Simulation summary

[r²SCAN] Cr3TiO6 (R3): average DOS within approximately ±0.2 eV of the Fermi level = 0.447 states/eV per atom, spin polarization near the Fermi level = 84.75 %, maximum spin magnetic moment on a single atom = 2.585 μ_B
[r²SCAN] TaGe (F-43m): average DOS within approximately ±0.2 eV of the Fermi level = 0.698 states/eV per atom, avg. Fermi velocity vF = 4.244 10⁵ m/s
[GGA-PBE] beta-AlNi, +1.5% biaxial strain in the (111) plane, other dimensions held: average DOS within approximately ±0.2 eV of the Fermi level = 0.435 states/eV per atom, avg. Fermi velocity vF = 6.852 10⁵ m/s, strain energy = 6.341 meV/atom, average in-plane normal stress (+ tensile, − compressive) = 5.509 GPa
[GGA-PBE] CsGaOTe (Pmm2): average DOS within approximately ±0.2 eV of the Fermi level = 0.186 states/eV per atom, avg. Fermi velocity vF = 9.083 10⁵ m/s
[LDA] WTaS4 (P-6m2), +1% biaxial strain in the (0001) plane: average DOS within approximately ±0.2 eV of the Fermi level = 0.395 states/eV per atom
[LDA] HgZnAu2Ca3Sr3 (Amm2): average DOS within approximately ±0.2 eV of the Fermi level = 0.555 states/eV per atom
[r²SCAN] WTiGe (P-62m), +0.5% biaxial strain in the (11-20) plane: average DOS within approximately ±0.2 eV of the Fermi level = 0.776 states/eV per atom, strain energy = 0.554 meV/atom, average in-plane normal stress (+ tensile, − compressive) = 1.101 GPa
[GGA-PBEsol] TlPd5As (P4/mmm), -2% uniaxial strain along [100]: average DOS within approximately ±0.2 eV of the Fermi level = 0.151 states/eV per atom, strain energy = 2.144 meV/atom, uniaxial stress (+ tensile, − compressive) = -2.042 GPa
[GGA-PBEsol] diamond cubic Sn: average DOS within approximately ±0.2 eV of the Fermi level = 0.069 states/eV per atom, arithmetic mean of the Voigt and Reuss shear moduli = 22.05 GPa, modulus of elasticity (Hill average) = 56.29 GPa, elastic stiffness coefficient c11 = 62.37 GPa, elastic stiffness coefficient c12 = 31.70 GPa, elastic stiffness coefficient c44 = 28.14 GPa [experiment: C11 = 69.1 GPa (α (diamond cubic)), C12 = 29 GPa (diamond), C44 = 32 GPa (inelastic neutron scattering data); Sn (body-centred tetragonal, I41/amd): shear modulus = 19 GPa; Sn (β, I41/amd): Young's modulus = 54 GPa]
[RPBE] Ga2PSb (R3m): average DOS within approximately ±0.2 eV of the Fermi level = 0.039 states/eV per atom
[PBE+D3(BJ)] Hf2P3I3 (Pm): average DOS within approximately ±0.2 eV of the Fermi level = 0.181 states/eV per atom
[GGA-PBEsol] MgPd (P4/mmm): average DOS within approximately ±0.2 eV of the Fermi level = 0.288 states/eV per atom, arithmetic mean of the Voigt and Reuss shear moduli = 39.10 GPa, modulus of elasticity (Hill average) = 104.6 GPa, energy relative to the CsCl-type phase = -7.34 meV/atom, polycrystalline Poisson's ratio ν (Hill average) = 0.338, isotropic aggregate VP = 4.775 km s⁻¹
[WC] HfTaC2 (P-6m2): average DOS within approximately ±0.2 eV of the Fermi level = 0.285 states/eV per atom, avg. Fermi velocity vF = 6.097 10⁵ m/s
[rev-vdW-DF2] HfReTe4 (P3m1): average DOS within approximately ±0.2 eV of the Fermi level = 0.599 states/eV per atom, spin polarization near the Fermi level = 45.22 %, maximum spin magnetic moment on a single atom = 0.949 μ_B
[r²SCAN] WC (P63mc), +2% biaxial strain in the (0001) plane, other dimensions held: average DOS within approximately ±0.2 eV of the Fermi level = 0.418 states/eV per atom, average in-plane normal stress (+ tensile, − compressive) = 9.269 GPa
[r²SCAN] Zn2GeGa5 (P3m1) (remark: doubtful): average DOS within approximately ±0.2 eV of the Fermi level = 0.335 states/eV per atom